Compound & Space group & System & Method & Remark & Result & experiment \\
\hline
CrSi4P4 & P1 & neutral Si interstitial, 36-atom cell & HSE06 hybrid DFT & - & density of states within about 0.4 eV of the Fermi energy 0.120 states/eV per atom; spin polarization near the Fermi level -69.55 %; cell spin magnetic moment 5.999 Bohr magnetons; largest atomic spin magnetic moment 2.476 Bohr magnetons & - \\
(001)-oriented AuAg surface & Pmma & 15.0-Å-thick slab & vdW-DF-cx & doubtful: it includes the strain energy of another functional's geometry & surface energy γ 1.41 J m⁻² & - \\
(001)-oriented K$_2$HgCl$_4$ surface & C2/m & 6.9-Å-thick slab & HSEsol & - & ionization potential (IP) 6.88 eV & - \\
Ca$_2$AgGa$_3$Al$_4$ & P$\bar{4}$m2 & neutral Al self-interstitial ($\mathrm{Al_{i}}$), 30 atoms per supercell, pure elements as reference & r2SCAN meta-GGA & doubtful & E$_{form}$ 2.01 eV & - \\
Ge$_4$C & P$\bar{1}$ & As-on-Ge substitution (AsGe) (site 4 of 4), site fraction 1/24 & HSE06 hybrid DFT & - & substitution energy E$_{sub}$ 0.28 eV & - \\
Mg2BN2Br & C2/c & - & HSE12s & - & calculated energy band gap 4.73 eV & - \\
(100)-oriented Ba$_2$AgO$_4$ surface & I4/mmm & 10.3-Å-thick slab & r2SCAN meta-GGA & - & surface energy γ 0.91 J m⁻² & - \\
PbHfO$_3$ (lead hafnate) & P$\bar{1}$ & F-on-O substitution (FO) (next to 3 Hf), site fraction 1/18 & r2SCAN meta-GGA & - & substitution energy E$_{sub}$ 0.94 eV & - \\
Ga$_3$Al$_5$N$_7$P & P3m1 & Cd-on-Al substitution (CdAl) (site 1 of 5), site fraction 1/15 & r2SCAN meta-GGA & doubtful & substitution energy E$_{sub}$ 3.69 eV & - \\
SnTaO$_3$ & C2 & - & GGA-PBEsol & - & mean atomic volume 16.7 Å^3/atom & SnTaO3 (Pm-3m): volume 11.68 Å³/atom (diffraction) \\
(010)-oriented CaAuInGa surface & Cmc2$_1$ & 15.8-Å-thick slab & PET-OMat-S (machine-learned potential) & - & surface energy γ 0.57 J m⁻² & - \\
Pb$_3$Sn$_2$S$_2$Se$_3$ & R3m & - & PET-MAD-S 1.6 (machine-learned potential) & - & lowest optical phonon frequency at Γ (imaginary shown as negative) 21.52 1/cm & - \\
Zr2WSi2 & P4/mbm & - & PET-OMAD-S (machine-learned potential) & - & bulk modulus 163 GPa & - \\
GeBi$_2$Te$_4$ & R$\bar{3}$m & Pt-on-Ge substitution (PtGe), site fraction 1/4 & HSE06 hybrid DFT & - & calculated maximum gap around the Fermi energy 0.359 eV; calculated highest occupied to lowest unoccupied eigenvalue gap 0.359 eV; cell spin magnetic moment 1.994 Bohr magnetons; largest atomic spin magnetic moment 0.663 Bohr magnetons & undoped GeBi2Te4 (R-3m): band gap 0.18 eV \\
Ca$_2$MnBr$_6$ & C2/m & - & r²SCAN+rVV10 & - & net magnetization 0.56 μB per atom & - \\
Hf3Rh2PdAl3 & P-62m & (10-10) surface, 6.2 Å film & BEEF-vdW & doubtful: it includes the strain energy of another functional's geometry & surface energy γ 2.14 J m⁻² & - \\